Crystal	Space group	Case	measured	Theory	Remark	Result
Cd2SiTe4	I-4	-	-	r2SCAN+rVV10	-	elastic shear modulus 17 GPa; Young modulus 43 GPa
InZn2OF5	P2_1	-	-	r2SCAN+rVV10	or more	m_h* along the heaviest direction 50 mₑ
AlGaTeO6	Cmmm	-	-	HSE06	-	computed band gap 3.81 eV
CaPtO3 (calcium platinum oxide)	R-3	-	-	r2SCAN	-	r²SCAN fraction of the positive part of CTE(300 K) compensated by modes with γ_i < 0 4 %; orientationally averaged coefficient of linear thermal expansion α_L at 300 K from fully quasiharmonic r²SCAN calculations 5.5 ppm/K
cubic spinel zinc gallate	-	-	-	GLLB-SC	-	computed ΔE_g (smallest vertical gap minus band gap, GLLB-SC) 0.11 eV
Ga2In2GeSiAs4	Imm2	-	-	r2SCAN+rVV10	-	density ρ 5.27 g cm⁻³; E_compound − E_competing phases 51 meV atom⁻¹; cohesive energy per atom 3.52 eV per atom
rock-salt strontium telluride	-	-	smallest direct gap = 3.6 eV (optical spectroscopy)	r2SCANh	-	computed band gap 2.66 eV
W-Pt compound WPt3	P6_3/mmc	-	-	r2SCAN	-	total magnetic moment per atom 0.00 μB per atom
SnMnGeO6	P-31c	-	-	r2SCAN+U	-	elastic shear modulus 126 GPa; Young modulus 319 GPa
Ni2B (dinickel boride)	I4/mcm	(1 0 1) face, no spin	-	r2SCAN	-	electron work function 4.89 eV
Ca4SnO5	I4	-	-	r2SCAN+rVV10	-	density ρ 4.21 g cm⁻³; E_compound − E_competing phases 121 meV atom⁻¹; cohesive energy per atom 5.49 eV per atom
Ca2Al2SnSi6O18(OH)2·2H2O	P21/c	-	density = 2.93 g/cm³ (eakerite, calculated from X-ray cell)	r2SCAN	-	density ρ 2.89 g cm⁻³; E_compound − E_competing phases -5 meV atom⁻¹; cohesive energy per atom 5.65 eV per atom
Li2CaTiO4 (lithium calcium titanium oxide)	I-42m	(0 0 1) face	-	r2SCAN	-	E_vac − E_VBM 5.30 eV
Bi2Ge2O7	P2_1/c	-	-	r2SCAN	-	cell volume per atom 15.2 A^3/atom
Ac2Ge2O7	P-1	-	-	r2SCAN	-	formation energy per atom -2.82 eV per atom
V5Si3 (pentavanadium trisilicide)	I4/mcm	-	density = 5.27 g/cm³ (specific gravity)	r2SCAN	-	density ρ 5.48 g cm⁻³; E_compound − E_competing phases -74 meV atom⁻¹; cohesive energy per atom 5.29 eV per atom; total DOS at the Fermi energy 0.58 per eV per atom